First-principles data

With HSE06 hybrid DFT, we obtain for Sc₂ZnAl₃ (R-3m) a density of states within about 0.2 eV of the Fermi level of 0.543 states/eV per atom. With HSE06 hybrid DFT, we obtain for NbSi₄C₅ (P3m1) a lowest optical phonon at the zone centre (negative if imaginary) of -306.2 cm⁻¹. Calculations on AgBiW2O8 (P-1) with rVV10 yield a hole mass (harmonic mean over directions) of 1.816 m_e. With r2SCAN meta-GGA, we obtain for TaTi₂Si₃C₆ (P3m1) a calculated band gap of 0.00 eV. Calculations on Sc₃InO₆ (P-3m1) with mTASK yield a calculated smallest direct gap of 4.458 eV. With DFT (PBEsol), we obtain for cubic NbC (remark: without LO-TO splitting) a highest zone-center phonon frequency of 541 cm⁻¹. Experiment gives it a zone-centre TO phonon of 17 THz, or 567 cm⁻¹ (zone-centre optical mode, TO and LO not distinguished). With DFT (PBEsol), we obtain for ordered GaAs₀.₅Sb₀.₅ (Cm) (-3% uniaxial strain along [100]) (remark: without LO-TO splitting) a highest zone-center phonon frequency of 265 cm⁻¹. Calculations on ordered Ba₁.₅Sr₀.₅Ag₂Se₃ (Cm) (-1% biaxial strain in the (100) plane) with HSE06 hybrid DFT yield a calculated band gap of 1.98 eV. With PET-MAD-S 1.6 (machine-learned potential), we obtain for ordered Ga₀.₈Al₀.₂N (I-4m2) a formation energy of -0.87 eV per atom. Calculations on ordered Cs₀.₅Rb₁.₅S (P-4m2) with HSE06 hybrid DFT yield a calculated smallest direct gap of 2.893 eV and a hole mass (harmonic mean over directions) of 2.240 m_e. Calculations on SrHfPdAs₂ (I-4m2) (on the lattice of SrHfNiAs2) with HSE06 hybrid DFT yield a calculated smallest direct gap of 0.295 eV. Calculations on ordered Sr₀.₅Ca₀.₅PtGa (P-3m1) with AM05 yield a density of states within about 0.2 eV of the Fermi level of 0.575 states/eV per atom. Calculations on Ti₅Al (Cmmm) with r2SCAN+D3(BJ)-ATM yield a calculated band gap of 0.00 eV. Calculations on Pt₇Ni (Fm-3m) with DFT-LDA (remark: doubtful: it includes the strain energy of another functional's geometry) yield a formation energy of 0.01 eV per atom. With DFT (PBEsol), we obtain for rock-salt CaTe (Fm-3m) a volume of 31.3 Å³ per atom. As measured, it has a volume of 31.93 Å³/atom (diffraction). Calculations on ordered Cd₀.₂₅Zn₀.₇₅Te₀.₅Se₀.₅ (Pmm2) with MN15 (remark: doubtful: it includes the strain energy of another functional's geometry) yield an energy of mixing from CdZn3Se4 and CdZn3Te4 in the Pmm2 structure of 18.14 meV/atom. Calculations on In₃Ga₂AlP₆ (P3m1) with DFT (PBEsol) yield a volume of 22.8 Å³ per atom. With SevenNet-0 (machine-learned potential), we obtain for NbN (Pm-3m) (remark: without LO-TO splitting) a highest zone-center phonon frequency of 250 cm⁻¹. Calculations on Y₃ZnNiCuAl₃ (P-6) with HSE06 hybrid DFT yield a calculated band gap of 0.00 eV. With r2SCAN+rVV10, we obtain for SrAgGe₃ (I4mm) a volume of 21.6 Å³ per atom. Calculations on Sn4CdSeTe4 (R3m) with SevenNet-0 (machine-learned potential) yield a formation energy of -0.35 eV per atom. Calculations on NbSbP₂O₁₀ (P4mm) with r2SCAN meta-GGA (remark: doubtful: the cell and its end members may not have kept one structure) yield an energy of mixing from NbPO5 and SbPO5 in the P4/nmm structure of 6.337 meV/atom. With PBEsol+DMFT, we obtain for ordered Sr₀.₅Ca₀.₅RuSi₀.₇₅Ge₀.₂₅ (I4mm) a largest lasting moment of a d shell in the paramagnet of 0.000 μB, a largest instantaneous moment of a d shell of 1.381 μB and a mass enhancement of the quasiparticles of 1.061. With PET-OMAD-S (machine-learned potential), we obtain for In3Al2GaP6 (C2/m) a formation energy of -0.13 eV per atom. With r2SCAN meta-GGA, we obtain for SrCa3Cu (Pm-3m) (on the lattice of SrCa3Pt) (remark: doubtful) a density of states within about 0.2 eV of the Fermi level of 1.065 states/eV per atom. Calculations on Cs₂AuBr (R-3m) with SevenNet-0 (machine-learned potential) yield a lowest optical phonon at the zone centre (negative if imaginary) of 30.64 cm⁻¹. With r2SCAN meta-GGA, we obtain for LiAg₂Ga₃O₆ (C2/m) a volume of 11.6 Å³ per atom. Calculations on YSO (Cmce) with r2SCAN meta-GGA yield a formation energy of -2.92 eV per atom. With HSE06 hybrid DFT, we obtain for RbCaH₂F (P4/mmm) (+0.8% uniaxial strain along [100]) a calculated smallest direct gap of 4.247 eV. With DD-RSH-CAM+SOC, we obtain for Sr2K2AsPO8 (Amm2) a calculated smallest direct gap of 8.503 eV. With r2SCAN+D3(BJ)-ATM, we obtain for LiAgTa₂O₆ (R3) (remark: doubtful) a hole mass (harmonic mean over directions) of 1.869 m_e. Calculations on ordered BeSe₀.₂₅S₀.₇₅ (Amm2) with TM yield a formation energy of -0.95 eV per atom.